Computed values

Task: estimate the DFT (PBEsol) result for Zr4CoIr3Sb4 (space group P-43m).
Answer: V/N 20.2 Å^3/atom

Task: estimate the DFT (PBE) result for Sr2ZrRuO6 (space group I4/m).
Answer: a-axis length 5.705 Å, length of lattice vector c 8.166 Å, crystallographic density D_x 5.792 g/cc, mean nearest-neighbour distance 2.138 Å, shortest center-to-vertex distance in the Sr coordination polyhedron 2.654 Å and longest Sr–neighbour distance in the first coordination sphere 3.105 Å

Q: What does rev-vdW-DF2 give for L12 Ni3Fe (space group Pm-3m)?
A: The net magnetic moment μ is 1.16 μ_B/atom.
Experiment gives Ni3Fe (Pm-3m) a saturation moment per atom of 1.183 μB (magnetic induction).

Q: What does MACE-MPA-0 (machine-learned potential) give for AlGaB2N4 (space group P-42m)?
A: The modulus of rigidity (Hill average) is 137.2 GPa, the VRH Young's modulus is 343.3 GPa, the stiffness matrix element C11 is 324.9 GPa, the stiffness matrix element C12 is 180.2 GPa, the stiffness matrix element C13 is 168.5 GPa and the stiffness matrix element C33 is 385.2 GPa.

Q: What does MS2 give for B1 TaC?
A: The compression modulus is 348 GPa.
Experiment gives it a bulk modulus of 330 GPa (298 K, isothermal).

Task: estimate the TPSS result for Sc2FeAlO6 (space group Fm-3m).
Answer: near-Fermi-level density of states (DOS, window half-width ≈ 0.2 eV) 0.343 states/eV per atom, spin polarisation in the vicinity of the Fermi level -98.59 % and largest local spin magnetic moment μ_spin 0.925 μ_B

Task: estimate the PBE0 result for HfSiO4 (space group Cmmm).
Answer: theoretical band gap 4.25 eV
When HfSiO4 (amorphous) is measured, the band gap is 6.0 eV.

Q: What does SevenNet-l3i5 (machine-learned potential) give for FeCoPd2B4 (space group Pm) (remark: doubtful: it relaxed to a cell whose proportions differ from the given one's by over 8%; without LO-TO splitting)?
A: The ω_max(Γ) is 813 1/cm.

Task: estimate the MACE-MPA-0 (machine-learned potential) result for Sn2SeTe (space group P4/mmm).
Answer: V/N 30.3 Å^3/atom

Task: estimate the Tersoff (force field) result for 10H-SiC (space group P3m1) (+2% uniaxial deformation along [1-100], cell otherwise fixed).
Answer: energy relative to the unstrained structure 6.023 meV per atom and uniaxial tensile stress (negative in compression) 9.710 GPa

Task: estimate the DFT (PBE) result for SnGe (space group P63/mmc) (remark: doubtful).
Answer: near-Fermi-level density of states (DOS, window half-width ≈ 0.2 eV) 0.496 states/eV per atom and relative energy vs. the F222 polymorph 32.96 meV per atom

Q: What does DFT (PBEsol) give for Sn2GeSiN4 (space group Cm)?
A: The V/N is 13.1 Å^3/atom.

Q: What does SCAN give for Co2PtNi (space group C2/m) (ε_biax = +3.6% in the (001) plane, all other strains zero)?
A: The theoretical band gap is 0.00 eV.

Task: estimate the DFT (r2SCAN) result for Si2GeO6 (space group C222) (ε_biax = +2% in the (010) plane, all other strains zero) (remark: doubtful).
Answer: reciprocal of the direction-averaged inverse hole effective mass 2.884 mₑ

Q: What does DFT (PBE) give for InGaAl2N4 (space group Cm) (ε_biax = +2% in the (001) plane, all other strains zero)?
A: The theoretical smallest direct gap is 1.411 eV.

Task: estimate the DFT (PBE) result for ZnHgS2 (space group P-4m2).
Answer: reciprocal of the direction-averaged inverse hole effective mass 0.190 mₑ, modulus of rigidity (Hill average) 16.89 GPa, VRH Young's modulus 46.22 GPa, stiffness matrix element C11 88.39 GPa and stiffness matrix element C12 34.54 GPa

Q: What does DFT (PBE) give for FeCo4 (space group I4/mmm)?
A: The net magnetic moment μ is 1.80 μ_B/atom.
In experiments on Fe0.2Co0.8 (alloy), the saturation moment per atom is 1.95 μB.

Task: estimate the DFT (LDA) result for GeSe (space group P63mc) (remark: doubtful: it includes the strain energy of another functional's geometry).
Answer: relative energy vs. the R3m polymorph 183.7 meV per atom

Q: What does DFT (PBE) give for TbMn6Ge6 (space group P6/mmm)?
A: The a-axis length is 5.192 Å and the length of lattice vector c is 8.135 Å.
In experiments on it, a = 5.232, c = 8.169 Å.

Task: estimate the DFT (PBEsol) result for HfVCo2Si2 (space group Pmc21).
Answer: near-Fermi-level density of states (DOS, window half-width ≈ 0.4 eV) 0.747 states/eV per atom

Q: What does DFT (LDA) give for quartz (SiO2) (space group P3221) (under 4.5 GPa pressure)?
A: The relative volume variation is -9.377 %.

Q: What does DFT (PBEsol) give for Hf2TiO6 (space group I4/mmm)?
A: The theoretical smallest direct gap is 1.466 eV.

Q: What does PBE+D3 give for Na2CuF4 (space group P21/c) (+1.5% biaxial strain in the (100) plane) (remark: doubtful)?
A: The electron band mass is 4.52 mₑ.

Task: estimate the PET-OMAD-S+D3(BJ) (machine-learned potential) result for ScInN2 (space group R-3m) (+1% isotropic strain within the (10-10) plane).
Answer: V/N 11.7 Å^3/atom